{"formula": "Zr8Ir5RhCo2", "sg": "Cm", "xc": "DFT (PBEsol)", "atomic volume [A^3/atom]": 17}
{"formula": "tetragonal Pt2NiAl3", "sg": "I-42d", "xc": "r2SCAN meta-GGA", "atomic volume [A^3/atom]": 16}
{"formula": "monoclinic TaNb2Ru8Co", "sg": "Cm", "case": "(001)-plane biaxial strain: -1.5%", "xc": "r2SCAN meta-GGA", "atomic volume [A^3/atom]": 14}
{"formula": "monoclinic Al2InGaSe2S2", "sg": "Cm", "case": "Cm atomic arrangement with 0% mixed pairs", "xc": "PET-OMat-S+D3(BJ) (machine-learned potential)", "remark": "doubtful: it relaxed to a cell whose proportions differ from the given one's by over 8%", "atomic volume [A^3/atom]": 24}
{"formula": "tetragonal Nb5WCo4", "sg": "P4/mmm", "xc": "HISS", "atomic volume [A^3/atom]": 14}
{"formula": "monoclinic TiSnPt2S8", "sg": "P2/m", "xc": "DFT-LDA", "remark": "doubtful: it relaxed to a cell whose proportions differ from the given one's by over 8%", "atomic volume [A^3/atom]": 18}
{"formula": "Fe3Ge", "sg": "Pm-3n", "measured": "Fe3Ge (P63/mmc): volume 12.21 Å³/atom (diffraction)", "xc": "DFT (PBEsol)", "atomic volume [A^3/atom]": 12}
{"formula": "monoclinic Nb10Mo", "sg": "C2/m", "case": "at 8 gigapascals", "xc": "r2SCAN meta-GGA", "atomic volume [A^3/atom]": 17}
{"formula": "trigonal Pt7Ni2", "sg": "P-31m", "case": "NSP calculation", "xc": "DFT (PBEsol)", "atomic volume [A^3/atom]": 14}
{"formula": "cubic SiSn", "sg": "F-43m", "xc": "r2SCAN+SOC", "atomic volume [A^3/atom]": 27}
{"formula": "rhombohedral CdMn3Se2Te2", "sg": "R3m", "case": "at 1.5 gigapascals", "xc": "HSE06 hybrid DFT", "remark": "not the ground state", "atomic volume [A^3/atom]": 29}
{"formula": "trigonal MoSn2S5Se", "sg": "P3m1", "xc": "r2SCAN+rVV10", "atomic volume [A^3/atom]": 22}